Computed values

r2SCAN gives a Mg atom occupying a Co lattice site (6-fold site) in tetragonal Co3S4 (I41/amd) (1 out of 12) a lattice constant a of 6.633 Å, a lattice constant c of 9.286 Å, a mean distance from the doped site to its 6 nearest neighbours of 2.452 Å and a change in volume per atom of 3.187 %.

In the lab, GaAs (F-43m) shows a = 5.653 Å (zincblende, 300 K) and a density of 5.32 g/cm³ (zincblende, 300 K). PBEsol gives GaAs a lattice constant a of 5.690 Å, a density of 5.216 g/cm³, a mean distance to the nearest neighbour of 2.464 Å and a shortest distance between two atoms of 2.464 Å.

PBEsol gives tetragonal CoNiIn2 (P4/mmm) a lattice constant a of 3.109 Å, a lattice constant c of 6.113 Å, a density of 9.759 g/cm³, a mean distance to the nearest neighbour of 2.675 Å and a shortest distance between two atoms of 2.672 Å.

Experimentally, AlN (P63mc) has a = 3.11, c = 4.98 Å (wurtzite, 298 K, ultrafine powder, X-ray diffraction) and a density of 3.3 g/cm³ (ceramic, 99% purity). PBE predicts that AlN has a lattice constant a of 3.129 Å, a lattice constant c of 5.016 Å, a density of 3.201 g/cm³, a mean distance to the nearest neighbour of 1.902 Å and a shortest distance between two atoms of 1.902 Å.

LDA gives orthorhombic MoGeSi (Pmn21) a lattice constant a of 3.357 Å, a lattice constant b of 6.144 Å, a lattice constant c of 8.400 Å, a density of 7.541 g/cm³, a mean distance to the nearest neighbour of 2.518 Å and a shortest distance between two atoms of 2.457 Å.

PBEsol predicts that a two-dimensional crystal of HfSSe has a lattice constant a of 3.650 Å, a mean distance to the nearest neighbour of 2.568 Å, a height between the outermost atoms of 3.009 Å and a mean distance from Se to its 3 nearest neighbours of 2.658 Å.

PBEsol gives a S atom occupying a P lattice site (site 2 of 2) in monoclinic Zn2Sn2P3As (C2) (biaxial ε∥ = -1% on (010) ≡ {100}_tet, 16.7% S) a lattice constant a of 12.60 Å, a lattice constant b of 5.799 Å, a lattice constant c of 5.624 Å, a mean distance from the doped site to its 4 nearest neighbours of 2.501 Å and a change in volume per atom of 1.181 %.

PBE predicts that monoclinic GaAl3 (C2/m) has a lattice constant a of 9.604 Å, a lattice constant b of 2.863 Å and a lattice constant c of 5.011 Å.

PBE gives cubic TaAg3 (Pm-3m) a lattice constant a of 4.166 Å, a density of 11.59 g/cm³, a mean distance to the nearest neighbour of 2.946 Å and a shortest distance between two atoms of 2.946 Å.

PBE predicts that monoclinic NaLiTaNbO6 (C2) has a lattice constant a of 5.179 Å, a lattice constant b of 9.744 Å and a lattice constant c of 5.373 Å.

PBE+D3(BJ) gives SbAlSe3 (P3m1) a lattice constant a of 3.927 Å and a lattice constant c of 9.757 Å.

Experiment gives La3In4Ge (I4/mcm) a = 8.517, c = 11.902 Å (single crystal, single-crystal X-ray diffraction). PBEsol gives La3In4Ge (I4/mcm) a lattice constant a of 8.540 Å, a lattice constant c of 11.99 Å, a density of 7.205 g/cm³, a mean distance to the nearest neighbour of 3.012 Å and a mean distance from Ge to its 6 nearest neighbours of 3.129 Å.

Experiment gives ZrSi (Cmcm) a = 3.764, b = 9.917, c = 3.748 Å (diffraction, on the paper's own axes). PBE predicts that CrB-type ZrSi has a lattice constant a of 3.779 Å, a lattice constant b of 9.961 Å and a lattice constant c of 3.765 Å.

r2SCAN gives a Sr atom occupying a Ba lattice site in cubic BaF2 (1 out of 8) a lattice constant a of 6.140 Å, a mean distance from the doped site to its 8 nearest neighbours of 2.573 Å and a change in volume per atom of -2.268 %.

As measured, SnSe (Fm-3m) has a = 6.02 Å (halite, 298 K). As measured, SnSe (orthorhombic, Pnma) has a density of 6.179 g/cm³ (300 K). PBEsol gives rock-salt SnSe (Fm-3m) a lattice constant a of 5.951 Å, a density of 6.229 g/cm³, a mean distance to the nearest neighbour of 2.976 Å and a shortest distance between two atoms of 2.976 Å.

PBE+D3(BJ) gives trigonal InGaSSe (P3m1) a lattice constant a of 3.812 Å and a lattice constant c of 16.11 Å.

r2SCAN gives a Ga atom occupying a Ge lattice site in orthorhombic SnGeSiN4 (Imma) (1 out of 4) a lattice constant a of 5.895 Å, a lattice constant b of 5.935 Å, a lattice constant c of 8.378 Å, a mean distance from the doped site to its 6 nearest neighbours of 2.059 Å and a change in volume per atom of 0.575 %.

PBE predicts that a Cl atom occupying a S lattice site (next to 2 Al and 1 Ga) in triclinic Ga2Al2Se3S3 (P1) (11.1% Cl substitution) has a lattice constant a of 6.915 Å, a lattice constant b of 6.850 Å, a lattice constant c of 7.277 Å, a mean distance from the doped site to its 3 nearest neighbours of 2.725 Å and a change in volume per atom of 3.415 %.

PBE gives a (110) film of Nb (about 12 Å thick) a lattice constant a of 3.308 Å, a lattice constant b of 4.678 Å, a mean distance to the nearest neighbour of 2.795 Å and a height between the outermost atoms of 9.131 Å.

Experimentally, Li3Bi (cubic, Fm-3m) has a density of 5.03 g/cm³ (X-ray). PBE predicts that hexagonal Li3Bi (P63/mmc) has a lattice constant a of 4.800 Å, a lattice constant c of 8.526 Å, a density of 4.487 g/cm³, a mean distance to the nearest neighbour of 2.769 Å and a shortest distance between two atoms of 2.767 Å.

PBEsol predicts that a Ni atom occupying an Al lattice site in monoclinic GaAlPSb (Cm) (ε_biaxial = -1.5%, strain plane (10-10) in the ordered-cell basis, doping level 1/9) has a lattice constant a of 7.042 Å, a lattice constant b of 4.026 Å, a lattice constant c of 7.028 Å, a mean distance from the doped site to its 4 nearest neighbours of 2.293 Å and a change in volume per atom of -1.491 %.

PBEsol gives ZnGeN2 (R3m) (under -0.8% of biaxial strain in the (0001) plane (on the ordered crystal's own axes)) a lattice constant a of 3.158 Å and a lattice constant c of 15.81 Å.

PBE+D3(BJ) predicts that trigonal Hf4Se4Te3S (P3m1) has a lattice constant a of 7.510 Å, a lattice constant c of 6.357 Å, a density of 7.725 g/cm³, a mean distance to the nearest neighbour of 2.671 Å and a mean spacing of the layers of 6.357 Å.

In the lab, Si (diamond, Fd-3m) shows a density of 2.329 g/cm³ (300 K). PBE gives orthorhombic Si (Cmcm) a lattice constant a of 3.859 Å, a lattice constant b of 6.673 Å, a lattice constant c of 6.370 Å, a density of 2.274 g/cm³, a mean distance to the nearest neighbour of 2.366 Å and a mean distance from Si to its 4 nearest neighbours of 2.370 Å.